Simulation summary

| Compound | Space group | Case | Theory | Remark | Result | expt. |
|---|---|---|---|---|---|---|
| Cd2 F6 Zn1 | P-3m1, #164 | - | DFT (r2SCAN) | - | effective mass of electrons 0.37 mₑ | - |
| Cu1 Fe2 I1 O6 | R3, #146 | - | HISS | doubtful | hole conductivity effective mass (directional harmonic mean) 7.410 mₑ | - |
| Al1 Ba1 Pt1 Sn2 | Imm2, #44 | - | MACE-MPA-0 (machine-learned potential) | without LO-TO splitting | top zone-centre optical mode 220 cm⁻¹ | - |
| Al1 As1 In1 P1 | R3m, #160 | - | PET-OMAD-S (machine-learned potential) | without LO-TO splitting | top zone-centre optical mode 411 cm⁻¹ | - |
| Al1 Ir1 Ti1 W1 | F-43m, #216 | - | optB88-vdW | - | net spin moment 0.10 Bohr magnetons per atom | - |
| S1 Se3 Sn1 Ti1 | P3m1, #156 | - | rVV10 | - | volume per atom 24.0 Å3/atom | - |
| Bi1 Ge1 Se1 Te2 | C2, #5 | (001) in-plane biaxial strain of +1% | r²SCAN+D3(BJ) | - | volume per atom 32.7 Å3/atom | - |
| CdZn3Se3Te | Cm | - | Stillinger-Weber (force field) | - | volume per atom 25.3 Å3/atom | - |
| Mg2 N4 Si1 Sn1 | I-42m, #121 | at 2 GPa | DFT (r2SCAN) | - | static dielectric constant ε0 8.8 | - |
| Al3 Fe1 Mn2 | P4/mmm, #123 | shear strain of +4.5% between the [001] and [110] directions | SevenNet-0 (machine-learned potential) | - | lowest zone-center optical phonon frequency (negative if imaginary) 124.4 cm⁻¹ | - |
| Ca3 Cd2 | P-3m1, #164 | same cell size and shape as Ca3Ag2 | DFT (r2SCAN) | - | phonon contribution to the basal-plane electrical resistivity at 300 K 40.61 uOhm cm; phonon-limited electrical resistivity ρc at 300 K 23.34 uOhm cm; EPC constant λ 0.133; electronic mean free path at T = 300 K 12.89 nm | - |
| Ge1 Mg1 O6 Sc2 | R-3, #148 | - | DFT (PBEsol) | - | bulk modulus B 143 GPa | - |
| Hf1 Lu2 N2 O4 Zr1 | C2, #5 | - | DFT (PBEsol) | - | bulk modulus B 169 GPa | - |
| Ag1 H1 S1 Zn1 | R-3m, #166 | - | DFT (LDA) | doubtful | effective mass of electrons 0.60 mₑ | - |
| K2 Pt1 S2 | Cmc2_1, #36 | - | DFT (r2SCAN) | - | length of lattice vector a 3.625 Å; b 11.57 Å; cell parameter along the c axis 11.87 Å; ρ 4.503 g/cc; mean nearest-neighbor separation 2.701 Å; smallest first-neighbour distance of potassium 3.140 Å | - |
| high-pressure orthorhombic FeP4 | - | - | DFT (r2SCAN) | without LO-TO splitting | top zone-centre optical mode 524 cm⁻¹ | - |
| Al1 As4 Ga1 In1 V1 | Pm, #6 | uniaxial [100] strain of +2.4% | hybrid DFT (HSE06) | - | calculated VBM–CBM gap 1.11 eV | - |
| Cs1 H2 I4 Rb1 | I422, #97 | - | DFT (r2SCAN) | - | volume per atom 40.8 Å3/atom | - |
| Ta5Mo | Cmmm | - | hybrid DFT (HSE06) | - | bulk modulus B 213 GPa | - |
| Ag1 As2 Ga3 Te2 | P-4m2, #115 | - | PET-MAD-S 1.6 (machine-learned potential) | - | volume per atom 26.6 Å3/atom | - |
| Ce1 Mg1 Sn1 | I4/mmm, #139 | (100) in-plane biaxial strain of +1% | DFT (LDA) | - | electronic DOS in a window of about ±0.2 eV centered on the Fermi energy 3.408 states/eV per atom; spin polarization P close to the Fermi level 76.23 %; largest single-site spin moment (m_max) 0.717 μ_B | unstrained Ce1 Mg1 Sn1 (Pnma): ordered moment 1.45 μB (for Ce, 2 K, neutron powder diffraction) |
| Ga1 Sb1 Ti1 | P4/nmm, #129 | - | PET-OMat-S (machine-learned potential) | without LO-TO splitting | top zone-centre optical mode 249 cm⁻¹ | - |
| ordered Mg0.25Cd0.75S | P3m1, #156 | - | DFT (r2SCAN) | - | static dielectric constant ε0 8.2 | - |
| Cu3 Zn5 | Cmmm, #65 | - | hybrid DFT (HSE06) | - | electronic DOS in a window of about ±0.2 eV centered on the Fermi energy 0.172 states/eV per atom | - |